## Ta2SiO6 [P42/mnm, No. 136]
DFT-r2SCAN results
atomic volume: 10.3 Å³/atom

## TiV2AlC2 [P63/mmc, No. 194]
DFT-r2SCAN results
crystallographic density D_x: 4.91 g/cm^3
formation energy with respect to competing phases: -8 meV/atom
atomisation energy per atom: 6.21 eV atom⁻¹
DOS at the Fermi level: 0.35 per eV per atom

## GeS [Cmc21]
DFT-r2SCAN results
r2SCAN electronic dielectric constant: 9.58
measured: GeS (Pnma): electronic permittivity 14.8 (along c)

## Au3TaTe4 [P-43m, No. 215], temperature: 900, bands: hse06, carriers: electrons, doping: 19
AMSET without the carriers' screening of phonons (r²SCAN's bands fitted to HSE06's, with spin-orbit coupling) results
AMSET thermopower at n = 10¹⁹ cm⁻³ and T = 900 K: -631 μV/K
maximum n-type power factor at 900 K (AMSET): 18.8 μW/(cm K²)
n-type PF_max at 900 K (AMSET, best axis): 18.8 μW/(cm K²)
best-to-worst-axis S²σ ratio at 900 K from AMSET, at the electron concentration that maximizes the best-axis S²σ: 1.0
peak dimensionless figure of merit for electron carriers at 900 K with an assumed phonon thermal conductivity κ_ph: 1.24

## La2O [P4/mmm, No. 123]
phonons alone in r²SCAN, at 300 K results
electron MFP at 300 K (r²SCAN, incl. SOC correction if any): 1.9 nm
resistivity due to phonon scattering at 300 K, calculated with the r2SCAN functional and any correction for spin-orbit interaction: 57.24 μΩ cm

## MgNi4P3 [P4/mmm]
DFT-r2SCAN results
atomic volume: 12.6 Å³/atom

## HBO2 [Cc, No. 9]
DFT-HSE06 results
computed energy band gap: 9.10 eV

## Cs2Au3 [Immm, No. 71]
DFT-r2SCAN results
formation enthalpy: -0.35 eV atom⁻¹

## Mg3NiO4 [I4/mmm]
r²SCAN+U+rVV10 results
magnetic moment: 0.00 μ_B/atom

## Zr2C [P42/mnm, No. 136], (2 1 0) slab
DFT-r2SCAN results
surface energy: 1.82 J/m²

## thoreaulite (SnTa2O6), (1 0 0) slab
r²SCAN+rVV10 results
ionization energy: 5.40 eV

## LiAg3Si2P4 [C2, No. 5]
DFT-r2SCAN results
magnetic moment: 0.00 μ_B/atom

## SbICl2 [P21/c, No. 14]
HSE06+D3 results
formation enthalpy: -0.75 eV atom⁻¹

## NaSbTeO6 [P321, No. 150], wavelength: 248, thickness: 2000, diameter: 80, bias: 5, gap: HSE06, bands: semilocal
HSE06, with r²SCAN's spin-orbit correction results
computed photodiode band gap: 3.33 eV

## CsInBiSb3 [Pnma, No. 62]
r²SCAN+rVV10 results
computed energy band gap: 0.39 eV

## PtBe4Al [P-6m2, No. 187], (11-20) slab
DFT-r2SCAN results
electron work function: 4.63 eV